HSE06@PBE run on GaSb finished: calculated E_gap = 0.96 eV; vs experiment: band gap = 0.7 eV (zincblende, 300 K)
HSE06 run on Pb3ZrTi2O9 in Pmm2 finished: calculated E_gap = 3.36 eV
rVV10 run on K2CdZnBi2 in P-6m2 finished: calculated E_gap = 0.00 eV
optB88-vdW run on 2H-Au, (11-20) in-plane biaxial strain of +1% finished: calculated E_gap = 0.00 eV; vs experiment: unstrained Au (phase not stated): band gap = 0 eV (a metal, no gap)
PBEsol run on Pd3Ru2PtSi3 in Amm2, +1% biaxial strain in the (001) plane finished: calculated E_gap = 0.00 eV
PBEsol run on Rb2KCrF6 in Fm-3m finished: calculated E_gap = 2.38 eV
PBEsol run on LuTaO4 in P21/c finished: calculated E_gap = 3.64 eV
PBEsol run on Zr3Ge3N8 in R-3m finished: calculated E_gap = 1.14 eV
PBE run on SnSc2Te4 in I-4m2, pressure: 4 GPa (remark: doubtful: the gap is so narrow that the bands may be crossed or inverted) finished: calculated E_gap = 0.09 eV
HSE06 run on TiGeSiO6 in P2, -3% biaxial strain in the (001) plane, other dimensions held finished: calculated E_gap = 6.37 eV
HSE06 run on Sc2BiSbSe4Te2, 2D sheet, in-plane ε_xx = ε_yy = +1% finished: calculated E_gap = 1.73 eV
HSE06@PBE run on SnSi7C8 in P3m1, under uniaxial strain of -1% in the [0001] direction finished: calculated E_gap = 1.83 eV
RPBE run on ZrW2Mo in P2/m finished: calculated E_gap = 0.00 eV
HSE03 run on VSeTe, sheet finished: calculated E_gap = 0.00 eV
SCAN run on CsCl-type CsI in Pm-3m, at 4 GPa finished: calculated E_gap = 4.30 eV; vs experiment: CsI (Pm-3m) at ambient pressure: band gap = 6.1 eV (300 K, Tl-activated scintillator)
HSE06@PBE run on Ca6SiGeO2 in Imm2 finished: calculated E_gap = 0.81 eV; vs experiment: Ca6SiGeO2 (alloy, Pnma): band gap = 0.84 eV (diffuse reflectance)
r2SCAN run on Au3Cu3Sn2 in Amm2, applied [001]–[100] shear of +2.25% finished: calculated E_gap = 0.00 eV
r2SCAN run on SnP in P-3m1 finished: calculated E_gap = 0.00 eV
PBEsol run on HfWSe5 in I4mm, pressure: 3 GPa finished: calculated E_gap = 0.00 eV
mBJ run on Cd4SSe3 in Cm finished: calculated E_gap = 2.20 eV
r2SCAN run on GaScN2 in P-4m2 finished: calculated E_gap = 2.34 eV
HSE06 run on Pb2ZrTiO6 in P4mm finished: calculated E_gap = 3.68 eV
SCAN run on MnSe in I-4m2, +2% biaxial strain in the (110) plane finished: calculated E_gap = 1.64 eV; vs experiment: unstrained MnSe (NaCl type, Fm-3m): band gap = 2.5 eV
HSE06@PBE run on Hf5SiN8 in I-4 finished: calculated E_gap = 2.71 eV